First-principles data

crystal	symmetry	case	functional	remark	result	experimental value
K2NaAlF6	Fm-3m	-0.75% biaxial strain in the (111) plane	HSE06@PBE	-	calculated minimum direct band gap 9.138 eV	-
Bi5Sb3	R3m	+1.6% uniaxial strain along [11-20]	PW91	-	energy difference ΔE with respect to the unstrained lattice 1.375 meV atom⁻¹; uniaxial stress (+ tensile, − compressive) 0.819 GPa	-
BiSb	P2/m	+4.5% shear strain between [001] and [010]	DFT-HSE06	-	calculated VBM–CBM gap 0.00 eV	-
Cd3Se2Te	P3m1	+3% biaxial strain in the (0001) plane, other dimensions held	MACE-MPA-0+D3(BJ) (machine-learned potential)	-	lowest zone-centre optic mode frequency (negative when imaginary) 27.04 cm-1	-
Ga2AlP3	P3m1	+3.6% shear strain between [11-20] and [1-100]	HSE06@PBE	-	calculated minimum direct band gap 2.446 eV	-
NbCo6Ge6	P6/mmm	-	MACE-MPA-0 (machine-learned potential)	-	second-order elastic constant C44 60.83 GPa	-
In2S	Pn-3m	-	DFT-r2SCAN	-	mass per unit volume 3.234 g/cm³; mean nearest-neighbor separation 2.794 angstrom; lattice constant a 6.453 angstrom; mean distance between the indium site and the 2 closest atoms 2.794 angstrom	In2S (phase not stated): density 5.87 g/cm³
ordered HgSe0.5Te0.5	R-3m	at 1.5 GPa	revPBE	-	density of states within about 0.2 eV of the Fermi energy 0.579 states/eV per atom; average band velocity magnitude at EF 6.258 10⁵ m/s	-
FeCo2Ni	P2/m	-	DFT-PBEsol	-	lattice constant a 4.258 angstrom; lattice parameter b 2.466 angstrom; length of lattice vector c 4.271 angstrom; mass per unit volume 9.117 g/cm³; mean nearest-neighbor separation 2.460 angstrom; lattice parameter β (conventional cell) 109.3 °	-
WSeTe	P63mc	-	MACE-MPA-0+D3(BJ) (machine-learned potential)	without LO-TO splitting	ω_max(Γ) 265 cm-1	-
Al3As2Sb	I-4m2	-	PBE0	-	calculated VBM–CBM gap 2.50 eV	-
NbVWS8	Cm	at 1 GPa	DFT (LDA)	-	density of states within about 0.4 eV of the Fermi energy 0.307 states/eV per atom	-
Au3Sn	P-6m2	at 5 GPa	PET-MAD-S 1.6 (machine-learned potential)	-	mean atomic volume 18.8 Å3/atom	-
cubic CaZrO3	Pm-3m	at 1.5 GPa	DFT-PBEsol	-	calculated VBM–CBM gap 3.32 eV	-
BN	P63/mmc	-1% biaxial strain in the (0001) plane	GFN1-xTB (tight binding)	without LO-TO splitting	ω_max(Γ) 1315 cm-1	unstrained BN (hexagonal, AA' stacking, P63/mmc): highest zone-centre phonon 1367 cm⁻¹ (infrared spectroscopy)
ordered Si0.125Ge0.875	P-43m	-1% biaxial strain in the (001) plane	DFT-PBE	-	mean atomic volume 23.0 Å3/atom	-
CuSnO2	-	sheet	DFT (LDA)	doubtful	density of states within about 0.2 eV of the Fermi energy 0.221 states/eV per atom	-
AgBiS2	R-3m	-	WC	without LO-TO splitting	ω_max(Γ) 256 cm-1	-
ordered Al0.5In0.5	P4/mmm	-	WC	-	calculated VBM–CBM gap 0.00 eV	-
InScO3	P63/mmc	-	DFT (LDA)	-	lowest zone-centre optic mode frequency (negative when imaginary) 69.41 cm-1	-
Ga5SbP4As2	Cm	-	DFT-PBEsol	-	mass per unit volume 4.691 g/cm³; mean nearest-neighbor separation 2.387 angstrom; lattice constant a 18.03 angstrom; lattice parameter b 3.911 angstrom; length of lattice vector c 7.857 angstrom; lattice parameter β (conventional cell) 108.1 °	-
ordered Ga0.5Al0.5P0.5Sb0.5	R3m	-	DFT-r2SCAN	doubtful: it includes the strain energy of another functional's geometry	E_f -0.39 eV atom⁻¹	-
CaY6Li	P-6m2	-	PET-MAD-S 1.6 (machine-learned potential)	-	bulk elastic modulus 31 GPa	-
CuCl	-	sheet	DFT-PBEsol	-	CBM depth below vacuum 4.05 eV	-
Ca4SnPbO8	P2/m	-3% biaxial strain in the (100) plane, other dimensions held	DFT-PBE	doubtful	hole effective mass mh* harmonically averaged over directions 1.917 m_0	-
MgGeN2	P3m1	-	RPBE	-	bulk elastic modulus 110 GPa	-
Al4SbAs3	P3m1	on the lattice of Ga4SbAs3	DFT-PBEsol	-	mean nearest-neighbor separation 2.488 angstrom; mean distance between the aluminum site and the 4 closest atoms 2.514 angstrom	-
CoAu2Ag	C2/m	-0.8% uniaxial strain along [100]	EAM (force field)	-	energy difference ΔE with respect to the unstrained lattice 0.415 meV atom⁻¹; uniaxial stress (+ tensile, − compressive) -1.082 GPa	-
B4SbP3	P-43m	-	DFT-PBEsol	-	E_f -0.13 eV atom⁻¹	-
AlB3N2P2	P3m1	at 1.5 GPa	r2SCAN+rVV10	-	density of states within about 0.2 eV of the Fermi energy 0.150 states/eV per atom	-
Li2PdIn	F-43m	+2% uniaxial strain along [111], other dimensions held	DFT-PBE	-	mean nearest-neighbor separation 2.778 angstrom; shortest Pd nearest-neighbour distance 2.775 angstrom; distance from Pd to its farthest first-shell neighbor 2.849 angstrom	-
ordered Mg0.125Cd0.875Se0.375Te0.625	Cm	-	DFT-PBE	-	hole effective mass mh* harmonically averaged over directions 0.195 m_0	-